Within PBE, MnFeCo2Ni4 (space group #25) is found to have a volume of 11.2 Å3/atom.
Within MACE-MPA-0 (machine-learned potential), B4 MgSe (under biaxial strain of +4.5% in the (11-20) plane) is found to have a volume of 28.6 Å3/atom.
Within SevenNet-0 (machine-learned potential), BaSnZrNbO6 (space group #99) is found to have a volume of 14.7 Å3/atom.
Within r2SCAN, calcite-type NiCO3 (remark: not the ground state) is found to have a volume of 8.9 Å3/atom. Measurements on it find a volume of 9.05 Å³/atom (diffraction).